Calculated properties

Within N12, an antimony substitutional on titanium in Ti<sub>2</sub>GaN MAX phase (1 of 16 replaced) (remark: doubtful: it includes the strain energy of another functional's geometry) is found to have a substitution energy of 4.65 eV.
Fr<sub>2</sub>RbLuF<sub>6</sub> (Fm-3m, No. 225) was studied in PET-MAD-S 1.6 (machine-learned potential), where its volume equals 22.8 Å³ per atom.
Within sX-LDA, Cd3ZnSe3Te (R3m) is found to have a theoretical widest gap near the Fermi level of 1.219 eV and a theoretical gap between filled and empty levels of 1.219 eV.
KLaHfZrO<sub>6</sub> (Cm, No. 8) was studied in DFT-PBEsol (remark: doubtful: the cell and its end members may not have kept one structure), where its energy of mixing from KLaZr2O6 and KLaHf2O6 in the C2/m structure equals 0.174 meV/atom.
The neutral hydrogen interstitial in ordered In<sub>0.125</sub>Ga<sub>0.25</sub>Al<sub>0.625</sub>N (C222, No. 21) (supercell of 32 atoms) was studied in DFT-r2SCAN, where its theoretical widest gap near the Fermi level equals 2.844 eV and its theoretical gap between filled and empty levels equals 0.000 eV.
Within DFT-PBEsol, In<sub>6</sub>Sn (R-3, No. 148) is found to have a formation energy of 0.01 eV per atom.
Li<sub>5</sub>NBr<sub>2</sub> (Immm, No. 71) was studied in DFT-r2SCAN, where its lattice constant a equals 3.891 Å, its lattice constant b equals 6.019 Å and its lattice constant c equals 11.73 Å. Experimentally, it has a = 6.024, b = 11.796, c = 3.907 Å (powder X-ray diffraction, on the paper's own axes).
ordered Ge<sub>0.5</sub>Sn<sub>0.25</sub>Si<sub>0.25</sub>O<sub>2</sub> (Imm2, No. 44) was studied in rigid-ion Morse (force field), where its transverse speed of sound in a polycrystal equals 3.550 km/s and its elastic Debye temperature equals 557.4 K.
Ga substituting for As in Ag3AsS4 (Pmn21) (1 in 4) was studied in PBEsol+D3(BJ) (remark: doubtful: it includes the strain energy of another functional's geometry), where its substitution energy equals -0.70 eV.
Within rVV10, Sr<sub>3</sub>Au<sub>2</sub>Sn<sub>4</sub> (C2/m, No. 12) is found to have a theoretical band gap of 0.00 eV.
Within PET-MAD-S 1.6 (machine-learned potential), the (100) face of Ti<sub>4</sub>Nb<sub>4</sub>Zn (I4/mmm, No. 139) (4.7-Å-thick slab) is found to have a surface energy of 2.30 J/m².
Within DFT-PBEsol, the (110) surface of Ta3Nb2W5 (P2/m) (4.7 Å film) is found to have a surface energy of 3.40 J/m².
VCrMoMn<sub>3</sub> (I4/mmm, No. 139) was studied in SevenNet-l3i5 (machine-learned potential), where its formation energy equals -0.17 eV per atom.
Within DFT-r2SCAN, orthorhombic perovskite ScVO<sub>3</sub> is found to have a magnetic moment of 0.40 μB per atom.
Within HISS, Ba<sub>3</sub>IrO<sub>6</sub> (C2/m, No. 12) (remark: not the ground state) is found to have a theoretical band gap of 2.32 eV.
The (100) surface of YMnVSi2 (I-4m2) (3.8 Å film) was studied in DFT-PBEsol (remark: doubtful), where its density of states within about 0.2 eV of the Fermi level equals 0.762 states/eV per atom, its spin polarisation near the Fermi level equals -24.76 % and its largest spin moment on one atom equals 2.037 μB.
A molybdenum substitutional on vanadium in kagome-staircase Ni<sub>3</sub>V<sub>2</sub>O<sub>8</sub> (1 of 4 replaced) was studied in DFT-r2SCAN, where its theoretical widest gap near the Fermi level equals 1.368 eV and its theoretical gap between filled and empty levels equals 0.000 eV. Experimentally, undoped Ni3V2O8 (Kagome staircase, commensurate antiferromagnetic state, Cmce) has a band gap of 2.35 eV (single crystal, 1.6 K, optical absorption).
The neutral argon interstitial in Y<sub>6</sub>P<sub>5</sub>As (C2/m, No. 12) (supercell of 36 atoms) was studied in SCAN+rVV10, where its density of states within about 0.4 eV of the Fermi level equals 0.079 states/eV per atom.
Within sX-LDA, Cs<sub>2</sub>NH<sub>5</sub> (Cm, No. 8) is found to have a theoretical band gap of 3.22 eV.
Within DFT-HSE06, a 2D sheet of CaGe<sub>2</sub>As<sub>2</sub> (R-3m, No. 166) (thickness of 2 layers) is found to have a theoretical band gap of 0.34 eV.
Within DFT-PBEsol, a neutral titanium-on-tantalum antisite defect in TiTaAlN (P-6m2, No. 187) (supercell of 32 atoms) is found to have a density of states within about 0.4 eV of the Fermi level of 0.422 states/eV per atom.
Within HSEsol, the (11-20) face of ordered K<sub>0.8</sub>Na<sub>0.2</sub>At (R-3m, No. 166) (10.0-Å-thick slab) is found to have a theoretical smallest direct gap of 3.582 eV.
CsNiC<sub>2</sub>N<sub>2</sub>Br (I4/mmm, No. 139) was studied in DFT (LDA), where its largest spin moment on one atom equals 1.404 μB.
Within DFT-r2SCAN, In4GeSb2S (Fmm2) is found to have a lattice constant a of 8.926 Å, a lattice constant b of 8.932 Å, a lattice constant c of 12.65 Å, a density of 5.319 g/cm³, a mean distance to the nearest neighbour of 2.690 Å and a mean distance from S to its 4 nearest neighbours of 2.696 Å.